compound  space group  system  functional  remark  result  expt.
RbLiH2Br2Cl2  C2  C2 order with 22% unlike pairs  vdW-DF-C09  doubtful: it includes the strain energy of another functional's geometry  E_f -1.44 eV atom⁻¹  -
CoFe5Rh2  #139  -2.25% biaxial strain in the (001) plane  HISS  -  calculated band gap E_g 0.00 eV  -
Co2Ni3Pt5  #12  -0.8% biaxial strain in the (001) plane  PBEsol  -  d_max from Pt to its first coordination shell 2.674 Å; strain perpendicular to the (001) plane 0.756 %  -
AuGa2NiZn4  #123  on the lattice of Zn4NiCuGa2  MGGAC  -  average DOS within approximately ±0.2 eV of the Fermi level 0.328 states/eV per atom  -
LaNbO6Zr  #163  -  TM  -  E_f -3.26 eV atom⁻¹  -
Co4CuV5  #123  -  r2SCAN-L  doubtful: it includes the strain energy of another functional's geometry  E_f -0.05 eV atom⁻¹  -
C6Hf2Ta7  #1  -  PBEsol  -  E_f -0.75 eV atom⁻¹  -
manganese dibromide (MnBr2)  #12  -  PBEsol+SOC  -  largest on-site spin moment 4.382 μB; maximum absolute site-resolved orbital moment m_orb 0.013 μB  MnBr2 (CdI2 type, P-3m1): ordered moment 5 μB (for Mn)
calcium dihydride (CaH2)  #225  -  r2SCAN  -  calculated band gap E_g 0.57 eV  -
RuW2  #164  -  r2SCAN+rVV10  -  E_f 0.23 eV atom⁻¹  -
La2CoCuO6  R-3  -  PET-OMat-S (machine-learned potential)  -  compression modulus 144 GPa  -
MoO8V2  #1  P1 order  MACE-MPA-0 (machine-learned potential)  -  compression modulus 70 GPa  -
CaS3Sn  #63  -  r2SCAN  -  VRH shear modulus G 34.82 GPa; Young's modulus (Voigt–Reuss–Hill average) 88.85 GPa; VRH Poisson's ratio 0.276; speed of sound (longitudinal, polycrystalline) 5.367 km s⁻¹; v_t (polycrystal) 2.987 km s⁻¹  -
cinnabar-type mercury oxide  -  +2% uniaxial strain along [11-20]  rev-vdW-DF2  doubtful: two programs disagree under rev-vdW-DF2  average volume per atom 16.8 Å³ per atom  unstrained HgO (Imm2): volume 16.13 Å³/atom (diffraction)
caesium manganese bromide (CsMnBr3)  #194  -2% biaxial strain in the (0001) plane  r2SCAN  not the ground state  largest on-site spin moment 4.595 μB; orbital moment m_orb of the most strongly magnetic element 0.013 μB; E_strain 3.220 meV per atom; mean in-plane normal stress in the tension-positive convention -0.822 GPa  unstrained CsMnBr3 (CsNiCl3 type, P63/mmc): ordered moment 3.5 μB (for Mn, 4.5 K)
CaHgSr4  #123  -  HSE06  -  lowest ω_opt(Γ) (< 0 if imaginary) 33.15 cm⁻¹  -